wurtzite ZnO with Cd on 25% of the cation sites, (0001) film at +2% biaxial strain, one quasi-random Zn36Cd12O48 cell / PBEsol (remark: not checked against measurements) / unit-cell dimension a 3.387 Å / c-axis lattice constant 5.197 Å
HfO2:Al (Pca2₁, Al on 6.25% of cation sites, 1.56% of O sites vacant for charge balance), dopants filling adjacent (010) cation planes in turn, no applied stress or strain, modeled with a Hf30Al2O63 cell / r²SCAN (remark: not checked against measurements) / unit-cell dimension a 5.254 Å / unit-cell parameter b 5.015 Å / c-axis lattice constant 5.061 Å
compositionally disordered face-centered cubic Au0.5Pd0.5 / r²SCAN / a-axis length 4.016 Å / ⟨r_Au-Au⟩, mean bond length 2.864 Å / Au-Pd bond length (average) 2.836 Å / ⟨r_Pd-Pd⟩, mean bond length 2.824 Å
B1-phase Al0.75Sc0.25N with In occupying 12.5% of cation sites, zero external stress, random alloy modelled by one Al30Sc12In6N48 SQS / r2SCAN+rVV10 (remark: not checked against measurements) / unit-cell dimension a 4.257 Å
Ga0.75Sc0.25N with 16.7% cation-site B doping in the layered-hexagonal (h-BN-type) phase, layers held planar, zero external stress, random alloy modelled by one Ga28Sc12B8N48 SQS / LDA (remark: not checked against measurements) / unit-cell dimension a 3.243 Å / c-axis lattice constant 4.787 Å
layered hexagonal (held flat) AlN, stress-free / r²SCAN / unit-cell dimension a 3.293 Å / c-axis lattice constant 4.139 Å
Zr6PtSb2 in P-62m / r²SCAN / length of lattice vector a 7.847 Å / c lattice constant 3.715 Å
SrPtSn in Pnma, no. 62, lattice constants ordered as b < a < c / r²SCAN / length of lattice vector a 7.696 Å / b-axis lattice constant 4.746 Å / c lattice constant 8.011 Å; vs experimental value: a = 7.642, b = 4.707, c = 7.996 Å (powder X-ray diffraction, on the paper's own axes)